GGA-PBEsol gives the (110) surface of AgPdSr₂ (P4/mmm) (7.9 Å slab) a specific surface energy of 0.61 J/m².
r²SCAN gives nitrogen incorporated on the oxygen sublattice (N_O) (site 1 of 3) in V₂Sr₃O₅H₂ (Immm) (10% N-doped) (remark: not the ground state) an electronic DOS in a window of about ±0.4 eV centered on the Fermi energy of 0.157 states/eV per atom, a spin polarization ratio near the Fermi energy of 99.01 %, a total spin moment per cell of 7 Bohr magnetons and a maximum local spin moment of 1.378 Bohr magnetons.
r2SCAN+D3(BJ) predicts that neutral phosphorus on the antimony site (P_Sb) (site 2 of 2) in Al₇P₂As₃Sb₂ (R3m) (56-site supercell, all Δμ = 0 relative to the elemental phases) (remark: doubtful: it includes the strain energy of another functional's geometry) has a formation energy of -1.11 eV.
GGA-PBEsol predicts that lutetium incorporated on the scandium sublattice (Lu_Sc) (5-fold site) in Sc₅Te₃ (P3̄1m) (on 1 of 30 sublattice sites) has an electronic DOS in a window of about ±0.4 eV centered on the Fermi energy of 0.851 states/eV per atom.
GGA-PBEsol gives a neutral In-on-Pt antisite in Mg3RhPt2In3 (P31m) (54-atom cell) a mean radial displacement of the defect's first coordination shell (positive outward) of 0.103 angstrom and a maximum atomic displacement in the host lattice of 0.174 angstrom.
HSE12s gives the (112̄0) surface of Al₃AgTi₂ (P3m1) (4.4 Å slab) an electronic DOS in a window of about ±0.2 eV centered on the Fermi energy of 0.622 states/eV per atom.
OFR2 gives Ti2PSe2 (R-3m) (remark: doubtful: it includes the strain energy of another functional's geometry) an enthalpy of formation of -1.23 eV/atom.
rVV10 gives AsP (R3̄m) a calculated electronic band gap of 0.00 eV. Experimentally, P0.5As0.5 (alloy, Cmce) has a band gap of 0.26 eV (absorption edge from polarised infrared reflection).
r²SCAN gives Al₃GaInN₅ (Cm) a calculated largest gap near EF of 2.370 eV and a calculated energy of the lowest unoccupied state relative to the highest occupied state of 2.370 eV.
GGA-PBEsol gives IrMnSrP₂ (I4̄m2) an average volume per atom of 17.3 Å³/atom.
AM05 gives the neutral thallium vacancy (V_Tl) (10-fold site) in TlK (Cmce) (24-atom supercell) a calculated energy of the lowest unoccupied state relative to the highest occupied state of 0.000 eV.
r²SCAN predicts that the (101) surface of La₄Ca₃ (I4/mmm) (3.7 Å slab) (remark: doubtful: the cells may differ in a second way, such as a distortion that only some of them made, so their differences needn't come from the stated change) has a film thickness t from the outermost nuclear positions of 3.152 angstrom.
r²SCAN predicts that SnZr₄C₂Se (P6̄m2) has an enthalpy of formation of -1.16 eV/atom.
GGA-PBEsol gives a (100) film of Ca2AgIn (about 10 Å thick ({110} on the underlying cubic axes), with La for the outermost Ca) a mean distance to the closest neighbouring atom of 3.141 angstrom, a vertical distance between the top and bottom atoms of 8.498 angstrom and a substituent–host nearest-neighbor distance in the film of 3.213 angstrom.
r²SCAN gives the (001) surface of ScCuSSe (C2/m) (11.7 Å film) a VBM depth below vacuum of 4.93 eV.
HSE12s gives the (112̄0) surface of BiAuPd₄Mg₂ (R3̄m) (4.5 Å slab) an electronic DOS in a window of about ±0.2 eV centered on the Fermi energy of 0.394 states/eV per atom.
HSE06 gives a (001) film of Y2Pt6Al (about 12 Å thick (on the ordered crystal's own axes), with Cu for the outermost Pt) a calculated electronic band gap of 0.00 eV.
PET-MAD-S 1.6+D3(BJ) (machine-learned potential) gives phosphorus incorporated on the bismuth sublattice (P_Bi) (5-fold site) in BiAt (C2/m) (on 1 of 12 sublattice sites) an energy of substitution of 1.44 eV.
LDA predicts that nitrogen incorporated on the sulfur sublattice (N_S) (next to 1 Ca and 5 Sr) in ordered Sr₀.₇₅Ca₀.₂₅S (Cmmm) (on 1 of 16 sublattice sites) has a total spin moment per cell of 1 Bohr magnetons and a maximum local spin moment of 0.854 Bohr magnetons.
r²SCAN predicts that antimony incorporated on the tellurium sublattice (Sb_Te) (next to 2 Cd and 2 Zn) in ordered Cd₀.₅Zn₀.₅Te (C2) (16.7% Sb-doped) has a lattice parameter a of 6.252 angstrom, a lattice constant b of 19.39 angstrom, a lattice parameter c of 6.249 angstrom, an avg. dopant–NN distance (4 neighbors) of 2.695 angstrom and a ΔV_atom/V_atom of -0.677 %.
r²SCAN predicts that Pb substituting for Bi in AgBiSTe (P4/nmm) (1 in 8) has a lattice parameter a of 4.643 angstrom, a lattice parameter c of 9.727 angstrom, an avg. dopant–NN distance (4 neighbors) of 2.907 angstrom and a ΔV_atom/V_atom of 1.386 %.
CAM-B3LYP predicts that SnZn₃CdO₆ (R3m) has a calculated largest gap near EF of 4.257 eV and a calculated energy of the lowest unoccupied state relative to the highest occupied state of 4.257 eV.
GGA-PBEsol predicts that the (001) surface of CuNi (C2/m) (8.5 Å slab) has a mean distance to the closest neighbouring atom of 2.425 angstrom, a film thickness t from the outermost nuclear positions of 7.313 angstrom and a shortest interatomic distance of 2.415 angstrom.
GGA-PBEsol predicts that the (101̄0) surface of Cu₂Pt (P3̄m1) (9.2 Å slab) has a specific surface energy of 1.99 J/m².